First-principles data

Formula  Symmetry  Case  Method  Remark  Result  experiment
VMoN2  P-6m2  (11-20) surface, 8.4 Å film  HSE06  -  calculated VBM–CBM gap 0.00 eV  -
In4HgSeTe2  P2/m  neutral In vacancy (next to 1 Hg, 2 Se and 3 Te), 32-atom cell  r2SCAN  -  electronic density of states near the Fermi level (within about 0.4 eV) 0.350 states/eV per atom  -
Ag2AlY  No. 225  (110) slab, 11.9 Å thick  r2SCAN  -  electronic density of states near the Fermi level (within about 0.2 eV) 0.483 states/eV per atom  -
CoIr3Si2  No. 26  (110) slab, 6.9 Å thick  HSE06  -  magnetization M 0.33 μB per atom  -
PdNiPtSi2  Pmc21  -  PET-OMat-S (machine-learned potential)  -  cell volume per atom 13.6 Å3/atom  -
CuH2O5Se  No. 2  Vac_H× center (site 2 of 2), simulation box of 36 atoms  HSE06  doubtful  calculated largest spacing between adjacent energy levels near the Fermi level 1.716 eV  -
As4Ga5InSb2  No. 156  Ge_Ga center (site 5 of 5), 1 in every 15 substituted  r2SCAN  -  cell length a 4.185 Å; c-axis length 20.52 Å; avg. dopant–NN distance (4 neighbors) 2.602 Å; atomic volume change ΔΩ/Ω0 0.724 %  -
Cd2Se5Zn3  No. 119  Ga_Zn center (site 1 of 2), 1 in every 9 substituted  PET-MAD-S 1.6 (machine-learned potential)  -  substitution energy 0.76 eV  -
C2CuNZr4  No. 166  Vac_Cu× center, vs. pure elements, 32 atoms/cell  HSE06  doubtful: it includes the strain energy of another functional's geometry  defect formation enthalpy ΔHf 0.80 eV  -
Cl6PuRb2  No. 164  (10-10) slab, 12.5 Å thick  PBEsol+SOC  -  EA 4.75 eV  -
SeSnTe  No. 62  (001) slab, 8.8 Å thick  PBEsol  -  work function φ 4.78 eV  -
S2Ta3  No. 139  C_i× center, simulation box of 25 atoms  HSE06+D3(BJ)  -  electronic density of states near the Fermi level (within about 0.4 eV) 0.348 states/eV per atom  -
Cd2Hg2S3Te  No. 6  Cu_Hg center (next to 3 S and 1 Te), 1 in every 8 substituted  PBEsol  -  substitution energy 0.36 eV  -
AgAu3  No. 65  Vac_Au× center (next to 4 Ag and 8 Au), simulation box of 32 atoms  r2SCAN  -  average outward relaxation of the first-neighbor shell around the defect -0.049 Å; greatest distance moved by any host atom 0.059 Å  -
L12 Cu3Pd  -  substitutional vanadium impurity at the Pd site, 1 in every 8 substituted  SCAN+rVV10  doubtful: it includes the strain energy of another functional's geometry  substitution energy 1.08 eV  -
CSnTi2  No. 12  -  PET-MAD-S 1.6 (machine-learned potential)  -  G_VRH 74.89 GPa; modulus of elasticity (Hill average) 184.5 GPa; C11 223.9 GPa; C12 72.50 GPa; C13 57.55 GPa; C33 209.4 GPa  CSnTi2 (P63/mmc): shear modulus = 83.9 GPa, Young's modulus = 207.4 GPa